r2SCAN predicts that Cu2Fe5Cr in I4/mmm (remark: doubtful) has an atomic volume of 12.0 Å^3/atom. r2SCAN gives Sn5Si4C3 in Pm (remark: doubtful: the result may have an error that comes from the set-up or the analysis) an avg. 1NN shell distance (Sn site) of 2.400 Å. MACE-MPA-0+D3(BJ) (machine-learned potential) predicts that PtHf2S2Se4 in Cm (-1% [001] uniaxial strain) has an atomic volume of 22.2 Å^3/atom. r2SCAN+D3(BJ) predicts that C5H9Cl4Hg2NO2 in P1 has an atomic volume of 13.3 Å^3/atom. Experimentally, C5H9Cl4Hg2NO2 (P1) has a volume of 13.73 Å³/atom (293 K, diffraction). SCAN predicts that ReCo2Ge in Fm-3m (on the lattice of MnCo2Ge) has a density of states within about 0.2 eV of the Fermi energy of 0.579 states/eV per atom, a mean carrier speed at the Fermi energy of 3.770 10⁵ m/s, a spin polarization around the Fermi energy of 0.51 % and a largest local spin magnetic moment μ_spin of 1.606 μB. PBEsol gives Co2Cu3Mo in P-6m2 (remark: doubtful) an E_MCA (positive: easy axis, negative: easy plane) of -0.110 meV/atom and a K_u of -1.468 MJ/m³. PET-MAD-S 1.6 (machine-learned potential) gives Hf2ZnMgIr4 in I4/mmm (remark: without LO-TO splitting) a maximum zone-center phonon frequency (no LO-TO splitting) of 332 cm^-1. r2SCAN predicts that PtCu in C2/m has a density of states within about 0.2 eV of the Fermi energy of 0.577 states/eV per atom, a mean carrier speed at the Fermi energy of 4.387 10⁵ m/s and an energy per atom referenced to the Pmmn structure of -29.13 meV/atom.